DFT (r2SCAN) run on RbLuO2 (space group P63/mmc) finished: volume = 16.2 Å³ per atom [experiment: RbLuO2 (R-3m): volume = 15.98 Å³/atom (diffraction)]
SG4 run on stannite-type Cu2ZnGeTe4 finished: volume = 26.5 Å³ per atom
DFT-PBEsol run on TiTaPtAl5 (space group Pmm2) finished: volume = 15.5 Å³ per atom
EAM (force field) run on Fe4Ni5 (space group I4/mmm) finished: volume = 11.2 Å³ per atom
PET-OMAD-S (machine-learned potential) run on orthorhombic CaIrAg (space group #74) finished: volume = 18.8 Å³ per atom
DFT-PBEsol run on Rb2AsOF5 (space group I4mm), -0.5% biaxial strain in the (110) plane finished: volume = 17.5 Å³ per atom
DFT-PBEsol run on tetragonal ordered Zn0.5Hg0.5S (space group #122) finished: volume = 22.0 Å³ per atom
r²SCAN+D3(BJ) run on orthorhombic CsHO (space group #36) finished: volume = 18.1 Å³ per atom